Simulation summary

Compound; Symmetry; Case; Functional; Atomic volume [Å3/atom]; experiment
C15 CaIr₂; -; -; DFT (PBE); 18.2; -
rock-salt sodium chloride; -; at p = 8 GPa; DFT (PBE); 18.8; NaCl (Fm-3m) at ambient pressure: volume = 22.43 Å³/atom (diffraction)
rock-salt sodium iodide; -; -; PET-OMAD-S (machine-learned potential); 32.9; volume = 33.90 Å³/atom (diffraction)
B1 lead selenide; -; ε_[001] = -1%, uniaxial; PET-MAD-S 1.6 (machine-learned potential); 29.4; unstrained PbSe (Fm-3m): volume = 28.71 Å³/atom (diffraction)
Pd2Ag3; P-3m1; -; DFT (PBE); 18.9; -
CoNi3Al4; Im-3m; -; MEAM (force field); 11.9; -
LaPb₃; Pm3̄m; at p = 8 GPa; PET-OMAD-S (machine-learned potential); 26.0; LaPb3 (Pm-3m) at ambient pressure: volume = 30.16 Å³/atom (diffraction)
Pt₂Al₃; P3̄m1; at p = 10 GPa; MEAM (force field); 15.4; -